Compound & Space group & Theory & Remark & Volume per atom [Å3/atom] & measured \\
\hline
Mn$_2$LaSi$_2$ & I4/mmm, No. 139 & SevenNet-0 (machine-learned potential) & - & 17 & volume = 18.03 Å³/atom (diffraction) \\
Ta$_2$LiNaO$_6$ & R3, No. 146 & AM05 & - & 11 & - \\
1T-hafnium disulfide & - & optB88-vdW & - & 22 & - \\
A15 GaNb$_3$ & - & r2SCAN meta-GGA & - & 17 & volume = 17.21 Å³/atom (diffraction) \\
TlGaSeTe & R3m & PBE+D3(BJ) & - & 30 & - \\
Cd$_3$SeTe$_2$ & Imm2, No. 44 & r2SCAN meta-GGA & - & 33 & - \\
Sr$_2$RbCsCl$_6$ & Amm2, No. 38 & DFT (PBE) & doubtful & 35 & - \\
Al$_3$Ni$_2$Co & P4/mmm, No. 123 & MEAM (force field) & doubtful: it relaxed to a cell whose proportions differ from the given one's by over 8% & 12 & - \\